Computed values

hexagonal AgTe (space group P6_3/mmc) | PET-OMat-S (machine-learned potential) | V/N 25.5 Å^3/atom; vs measured: AgTe (Pnma): volume = 25.74 Å³/atom (diffraction)
cubic SnSc3Ge (space group Pm-3m) | DFT (PBEsol) | theoretical bandgap energy 0.00 eV
MgSc2S4 (space group Fd-3m), started as I41/amd | MS2 (remark: doubtful: it includes the strain energy of another functional's geometry) | formation energy per atom -2.01 eV atom⁻¹
trigonal ReMoS2Te2 (space group P3m1) | PBE+D3(BJ) | V/N 20.0 Å^3/atom
GeSi5N8 (space group I-4), +3% biaxial strain in the (001) plane, other dimensions held | DFT (PBEsol) | theoretical bandgap energy 3.17 eV
trigonal PdNi2Co (space group P3m1) | MACE-MPA-0 (machine-learned potential) | G_H 81.26 GPa | Hill-averaged Young's modulus 213.9 GPa | elastic stiffness coefficient c11 325.4 GPa | elastic stiffness coefficient c12 162.8 GPa | elastic stiffness coefficient c13 112.3 GPa | elastic stiffness coefficient c33 324.9 GPa
MnCl2 (space group C2/m) | HSEsol | theoretical bandgap energy 4.88 eV
trigonal Al2AgTi (space group P3m1), lattice parameters set to TiNiAl2 values | DFT (PBE) (remark: doubtful) | c-axis Drude plasma frequency 3.810 eV
trigonal AlBN2 (space group P3m1), -4.5% equibiaxial strain in (0001), other strain components zero | DFT (PBEsol) | static dielectric constant ε_0 9.1
Ca2SrZr3O9 (space group P4/mmm) | SevenNet-l3i5 (machine-learned potential) (remark: without LO-TO splitting) | ω_max(Γ) 790 cm^-1
orthorhombic ScNbO4 (scandium niobate) (space group Cmmm), [001], [100] shear strain component = +2.25% | DFT (r2SCAN) | harmonic mean of the directional hole effective masses 2.177 m_e
monoclinic Sn4Cu3Pt (space group P2/m), (010) biaxial strain, ε = +2% | DFT (LDA) | density of states within about 0.2 eV of the Fermi energy 0.338 states/eV per atom | E_strained − E_unstrained 5.177 meV/atom | ⟨σ_∥⟩ (tension positive) 2.204 GPa
rhombohedral CuSbSe2 (copper antimony diselenide) (space group R3m) | PET-OMat-S (machine-learned potential) | elastic stiffness coefficient c11 22.56 GPa | elastic stiffness coefficient c12 57.17 GPa | elastic stiffness coefficient c13 39.35 GPa | elastic stiffness coefficient c33 71.46 GPa | elastic stiffness coefficient c44 -69.91 GPa
hcp copper | DFT (PBEsol) (remark: doubtful) | energy relative to bcc -28.21 meV/atom
orthorhombic CoWSi (space group Pnma) | DFT (PBEsol) | V/N 12.3 Å^3/atom
trigonal Al2Ga (space group P-3m1), uniaxial strain ∥ [0001]: +3%, transverse dimensions constant | PET-OMAD-S (machine-learned potential) (remark: without LO-TO splitting) | ω_max(Γ) 246 cm^-1
hexagonal ordered W0.5Mo0.5S2 (space group P-6m2), P = 6 GPa | PBEsol0 | theoretical minimum direct band gap 3.061 eV; vs measured: W0.5Mo0.5S2 (alloy, P63/mmc) at ambient pressure: smallest direct gap = 1.86 eV (300 K, A exciton transition energy, exciton binding not added)
BaTiO3 (space group Amm2), +1.5% uniaxial strain along [100] | DFT (PBE) (remark: doubtful) | harmonic mean of the directional hole effective masses 1.292 m_e
hexagonal NbNaS2 (space group P6_3/mmc) | revPBE | theoretical minimum direct band gap 1.341 eV
rhombohedral ordered In0.25Ga0.25Al0.5P (space group R3m), -3% equibiaxial strain in (0001), other strain components zero | vdW-DF2 | theoretical bandgap energy 1.12 eV
trigonal PtSeTe (space group P3m1) | PBE+D3(BJ) (remark: without LO-TO splitting) | ω_max(Γ) 188 cm^-1
orthorhombic ordered TlGaSe0.5Te1.5 (space group Fmm2) | DFT (PBEsol) | theoretical minimum direct band gap 0.179 eV
monoclinic MnLi2O2F (space group Cc), (001) biaxial strain, ε = -1% | CHGNet 0.3.0 (machine-learned potential) | V/N 9.2 Å^3/atom
Al3Ga3N4As2 (space group Amm2) | optB88-vdW | density of states within about 0.4 eV of the Fermi energy 0.215 states/eV per atom
wurtzite tin carbide | SCAN | V/N 16.1 Å^3/atom
trigonal PtAs2 (platinum diarsenide) (space group P-3m1), initialized in the C2/m phase | rSCAN (remark: doubtful: it includes the strain energy of another functional's geometry) | formation energy per atom -0.17 eV atom⁻¹; vs measured: PtAs2 (Pa-3): formation enthalpy = -176 kJ/mol (give or take 0.051, at 298 K, from decomposition pressures by torsion effusion)
Ti2CoCu (space group P21/m) | rev-vdW-DF2 (remark: doubtful: it includes the strain energy of another functional's geometry) | formation energy per atom -0.15 eV atom⁻¹
Rh (space group Fm-3m), at 10 GPa | DFT (PBE) | V/N 13.6 Å^3/atom; vs measured: Rh (Fm-3m) at ambient pressure: volume = 13.75 Å³/atom (diffraction)
HfWTi2O8 (space group Cmm2) | PBEsol+U | net magnetic moment μ 0.16 μB/atom
rhombohedral ThB2C (space group R-3m) | r2SCAN+SOC | density of states within about 0.4 eV of the Fermi energy 0.229 states/eV per atom
monoclinic ordered Na0.25Rb0.75H (space group C2) | PET-MAD-S 1.6 (machine-learned potential) | K_0 14 GPa
CsYHf2O6 (space group P4/mmm) | MACE-MPA-0 (machine-learned potential) (remark: without LO-TO splitting) | ω_max(Γ) 797 cm^-1